We ran r2SCAN+rVV10 on a neutral Se-on-Pb antisite defect (Se_Pb) in PbCdSSe [R3m] (calculated in a cell of 28 atoms) and found that its calculated largest gap near EF is 1.287 eV and its calculated HOMO-LUMO energy gap ΔEHL is 1.287 eV. We ran DFT (PBEsol) on a (10-10)-oriented film of MgIn5 (t_film ≈ 10 Å, surface ∥ parent {11-20}_hex) and found that its calculated E_gap is 0.00 eV. When θ-Al2O3 [C2/m] is calculated with AM05, the cell volume per atom is 9.5 Å³ per atom. Experiment gives it a volume of 9.37 Å³/atom (diffraction). When BiSbTe3 [R3m] is calculated with PBE+rVV10L (remark: doubtful: it includes the strain energy of another functional's geometry), the E_form is -0.17 eV/atom.